Computed values

DFT-HSE06 gives monoclinic Ag5Ti2F13 [C2/m] (biaxially strained by +1% in the (001) plane) a calculated lowest direct band-gap energy E_dir of 3.632 eV.
PBE0@PBE gives monoclinic BPO4 [C2] a calculated lowest direct band-gap energy E_dir of 6.737 eV.
DFT-HSE06 predicts that monoclinic ordered In0.4Ga0.6N [C2] has a calculated lowest direct band-gap energy E_dir of 1.587 eV. Experiment gives In0.4Ga0.6N (alloy, P63mc) a band gap of 2.05 eV (film, optical transmission).
r²SCAN+rVV10 gives RbLaTiO4 [I4mm] a calculated lowest direct band-gap energy E_dir of 2.999 eV.
PBE0@PBE gives BaCdSe2 [R-3m] (at 6 GPa) a calculated lowest direct band-gap energy E_dir of 2.913 eV.
DFT-PBEsol gives rhombohedral ordered AlP0.5As0.5 [R3m] (biaxially strained by +2.4% in the (0001) plane) a calculated lowest direct band-gap energy E_dir of 1.711 eV.
B3LYP+D3(BJ)-ATM predicts that pyrochlore La2Hf2O7 [Fd-3m] has a calculated lowest direct band-gap energy E_dir of 6.270 eV.
PBE+D3(BJ) predicts that monoclinic B5NP4 [Cm] (uniaxial strain ∥ [010]: -3%) has a calculated lowest direct band-gap energy E_dir of 1.078 eV.